Calculated properties

PbSb2O6-type SrSb<sub>2</sub>O<sub>6</sub> by an optimally tuned hybrid with spin-orbit coupling -> calculated energy gap 5.9 eV; vs experiment: band gap = 5.0 eV (powder, optical)
Ag2HgSnTe3S (Cm) by DFT-HSE06 -> calculated energy gap 0.6 eV
Pd-Sn compound Pd<sub>4</sub>Sn (#87) by DFT-r2SCAN -> calculated energy gap 0.0 eV
Co-Ni compound Co<sub>5</sub>Ni (#12) by DFT-r2SCAN -> calculated energy gap 0.0 eV
ordered InAs<sub>0.5</sub>P<sub>0.5</sub> (#115) by DFT-r2SCAN -> calculated energy gap 0.5 eV
lead gallium oxide (PbGa<sub>3</sub>O<sub>6</sub>) (#148) by DFT-r2SCAN -> calculated energy gap 1.1 eV
strontium manganese hafnium oxide (Sr<sub>2</sub>MnHfO<sub>6</sub>) (#87) by DFT-HSE06 -> calculated energy gap 3.5 eV
yttrium indium selenide (Y<sub>3</sub>InSe<sub>6</sub>) (#146) by DFT-HSE06 -> calculated energy gap 2.1 eV
Al<sub>2</sub>Te<sub>2</sub>Se (#44) by DFT-HSE06 -> calculated energy gap 2.7 eV
calcium copper oxide (CaCu<sub>2</sub>O<sub>2</sub>) (#62) by DFT-HSE06 -> calculated energy gap 2.9 eV
B20 RuSi by an optimally tuned hybrid with spin-orbit coupling -> calculated energy gap 0.3 eV; vs experiment: band gap = 0.31 eV (activated resistivity)
BiCu3S3 (P212121) by an optimally tuned hybrid with spin-orbit coupling -> calculated energy gap 1.4 eV; vs experiment: band gap = 1.2 eV (indirect, approximate, optical absorption)
MgHfO3 (R-3) by PBE0 -> calculated energy gap 7.5 eV
CdMnGa4Se8 (P-4) by DFT-HSE06 -> calculated energy gap 2.5 eV
potassium silver niobium sulfide (K<sub>2</sub>AgNbS<sub>4</sub>) (#70) by DFT-HSE06 -> calculated energy gap 3.1 eV
dysprosium tantalum oxide (Dy<sub>3</sub>TaO<sub>7</sub>) (#20) by r2SCAN0 (remark: 4f levels left out) -> calculated energy gap 6.3 eV